Calculated properties

MnNiGe (space group P63/mmc), spins up-down-up-down | WC | largest spin moment on one atom: 2.891 μB | energy relative to the parallel start: 78.42 meV per Mn atom
tetragonal Li3PuO4 (space group I4/mmm) | TM | largest spin moment on one atom: 3.282 μB
cubic NaMoTl2F6 (space group Fm-3m) | PBEsol+SOC | largest spin moment on one atom: 2.495 μB | largest orbital moment on one atom, in size: 0.072 μB
orthorhombic dipotassium manganese tetrafluoride (space group Fmmm), lattice fixed to that of Rb2MnF4 | DFT (LDA) | largest spin moment on one atom: 4.791 μB; vs experiment: unstrained K2MnF4 (tetragonal, I4/mmm): ordered moment = 4.5 μB (for Mn, neutron diffraction)
monoclinic C4H16Cl4FeN2 (space group P21/c), P = 2 GPa | PBEsol+SOC | largest spin moment on one atom: 3.384 μB | largest orbital moment on one atom, in size: 0.079 μB
tetragonal Mn3Co4Pt (space group P-4m2), +4.5% shear, axes [100] and [001] | DFT-PBEsol (remark: doubtful: a reported test of magnetic order or of stability may not show what is said of it) | largest spin moment on one atom: 2.830 μB
triclinic C4H24Cl2N8NiO8Te4 (space group P-1) | r²SCAN+rVV10 | largest spin moment on one atom: 1.080 μB
MnGa2Se4 (space group I-4), +1% uniaxial strain along [001] | N12 | largest spin moment on one atom: 4.084 μB | median energy of the optical transitions: 4.491 eV | energy relative to the unstrained cell: 0.253 meV/atom | uniaxial stress, positive in tension: 0.361 GPa; vs experiment: unstrained MnGa2Se4 (I-4): ordered moment = 4.8 μB (for Mn, neutron powder diffraction at 4.2 and 3 K)
U3O8 (space group P-62m) | DFT-PBEsol | largest spin moment on one atom: 0.565 μB
cubic dipotassium hexabromoosmate (space group Fm-3m), +1% uniaxial deformation along [111] | DFT-HSE06 (remark: doubtful: the cells may be in different spin or electronic states, so their differences needn't come from the stated change) | largest spin moment on one atom: 1.619 μB
monoclinic MnRhCl6 (space group C2), up-up-down spin configuration | rev-vdW-DF2 | largest spin moment on one atom: 3.649 μB | energy relative to the parallel start: 0.399 meV per Mn atom
monoclinic Mg2V3O8 (space group C2/m) | DFT-HSE06 | largest spin moment on one atom: 0.982 μB
GdOCl (space group P4/nmm), +1.5% uniaxial strain along [001] | DFT-r2SCAN | largest spin moment on one atom: 6.754 μB | energy relative to the unstrained cell: 0.437 meV/atom | uniaxial stress, positive in tension: 0.695 GPa
orthorhombic SrNi3O4 (space group Cmmm) | DFT-HSE06 | largest spin moment on one atom: 1.617 μB
H4CuO2Cl2 (space group Pmna), at 7.5 GPa | r²SCAN+rVV10 | largest spin moment on one atom: 0.663 μB
Mn7CuN2 (space group P4/mmm) | HSE12s | largest spin moment on one atom: 4.177 μB
tetragonal NaLi2CrO4 (space group I-42m) | r²SCAN+rVV10 | largest spin moment on one atom: 0.974 μB
hexagonal AuCuFe2O4 (space group P-6m2), under biaxial strain of +2.4% in the (0001) plane, other dimensions fixed | DFT-r2SCAN | largest spin moment on one atom: 4.113 μB | mean in-plane stress, positive in tension: 6.668 GPa
pyrochlore Gd2Mn2O7 | PBE+U | largest spin moment on one atom: 6.840 μB
Ag2CoSnS4 (space group I-4), +1% biaxial strain in the (001) plane, other dimensions held | AK13 | largest spin moment on one atom: 2.436 μB
rhombohedral CaReF6 (space group R-3), -1.6% uniaxial deformation along [0001] | DFT-PBEsol | largest spin moment on one atom: 2.348 μB | median energy of the optical transitions: 10.73 eV
rhombohedral CoIn2TiO6 (space group R3), +1.5% (0001) biaxial strain | DFT-HSE06 | largest spin moment on one atom: 2.711 μB
tetragonal MgV2O4 (space group I41/amd) | N12 | largest spin moment on one atom: 1.532 μB; vs experiment: ordered moment = 0.7 μB (for V, neutron diffraction)
Cu4O3 (space group I41/amd), -0.8% biaxial strain in the (110) plane | DFT-r2SCAN | largest spin moment on one atom: 0.625 μB | energy relative to the unstrained cell: 0.538 meV/atom | mean in-plane stress, positive in tension: -0.886 GPa; vs experiment: Cu4O3 (I41/amd): ordered moment = 0.46 μB (for Cu, on Cu²⁺, the only magnetic site, by neutron diffraction, on a natural single crystal)